First-principles data

## ordered In0.75Ga0.25Bi (P-43m)
DFT-PBEsol results
remark: without LO-TO splitting
highest zone-center phonon frequency: 165 cm⁻¹

## ScIr2Ga (Fm-3m), (110) plane strained biaxially by +1%
SevenNet-l3i5 (machine-learned potential) results
remark: without LO-TO splitting
highest zone-center phonon frequency: 227 cm⁻¹

## Rb4RuO4 (C2/m)
DFT-PBEsol results
remark: without LO-TO splitting
highest zone-center phonon frequency: 687 cm⁻¹

## AgCuIn2Te4 (I-4)
DFT-HSE06 results
remark: without LO-TO splitting
highest zone-center phonon frequency: 172 cm⁻¹

## Fe2Zn2Ge (P-3m1)
PET-OMat-S (machine-learned potential) results
remark: without LO-TO splitting
highest zone-center phonon frequency: 279 cm⁻¹

## CaPtPb2O6 (Cmmm)
DFT-r2SCAN results
remark: without LO-TO splitting
highest zone-center phonon frequency: 611 cm⁻¹

## Pt3CdO6 (Cmmm)
DFT-PBEsol results
remark: without LO-TO splitting
highest zone-center phonon frequency: 687 cm⁻¹

## BaIn2P2 (P63/mmc)
DFT-PBEsol results
remark: without LO-TO splitting
highest zone-center phonon frequency: 263 cm⁻¹

## B2 NiMn (Pm-3m), +4.5% [001] uniaxial strain
DFT-PBEsol results
remark: without LO-TO splitting
highest zone-center phonon frequency: 265 cm⁻¹

## AuCu4 (I4/mmm)
DFT-PBEsol results
remark: without LO-TO splitting
highest zone-center phonon frequency: 235 cm⁻¹

## rock-salt TiC, +1% [111] uniaxial strain
DFT-PBEsol results
remark: without LO-TO splitting
highest zone-center phonon frequency: 545 cm⁻¹

## LuGeS (P4/nmm)
DFT-PBEsol results
remark: without LO-TO splitting
highest zone-center phonon frequency: 287 cm⁻¹

## ordered In0.5Ga0.25Al0.25Se (C2), (001) plane strained biaxially by +3%
DFT-PBEsol results
remark: without LO-TO splitting
highest zone-center phonon frequency: 354 cm⁻¹

## Y2Ru2Ga (Immm)
DFT-r2SCAN results
remark: without LO-TO splitting
highest zone-center phonon frequency: 211 cm⁻¹

## ordered Rb0.5K0.5NaSe (P4mm)
PBEsol+D3(BJ)-ATM results
remark: without LO-TO splitting
highest zone-center phonon frequency: 215 cm⁻¹

## ordered Ba0.5Sr0.25Ca0.25S (P2/m), uniaxial ε_[100] = +2.25%, ε⊥ = 0
DFT-PBEsol results
remark: without LO-TO splitting
highest zone-center phonon frequency: 242 cm⁻¹

## In3SbP2As2 (Amm2)
DFT-HSE06 results
remark: without LO-TO splitting
highest zone-center phonon frequency: 298 cm⁻¹

## GaB2As3 (P3m1)
DFT-r2SCAN results
remark: without LO-TO splitting
highest zone-center phonon frequency: 668 cm⁻¹

## GaIn3As4 (P-3m1), +4.5% shear strain between [1-100] and [0001]
DFT-r2SCAN results
remark: without LO-TO splitting
highest zone-center phonon frequency: 164 cm⁻¹

## 4H-SiC, [0001]–[1-100] shear strain: +1.5%
DFT-PBEsol results
remark: without LO-TO splitting
highest zone-center phonon frequency: 908 cm⁻¹
experiment: unstrained SiC (3-layer polytype, F-43m): highest zone-centre phonon = 795 cm⁻¹ (Raman)

## YGe3 (Cmcm)
MACE-MPA-0 (machine-learned potential) results
remark: without LO-TO splitting
highest zone-center phonon frequency: 206 cm⁻¹

## GeSb2Se2Te2 (R-3m)
DFT-r2SCAN results
remark: without LO-TO splitting
highest zone-center phonon frequency: 176 cm⁻¹

## MnGe4SSe4 (R3m)
DFT-PBEsol results
remark: not the ground state; without LO-TO splitting
highest zone-center phonon frequency: 225 cm⁻¹

## Nb2VRh (P4/mmm), (001) plane strained biaxially by +3%
DFT-r2SCAN results
remark: without LO-TO splitting
highest zone-center phonon frequency: 269 cm⁻¹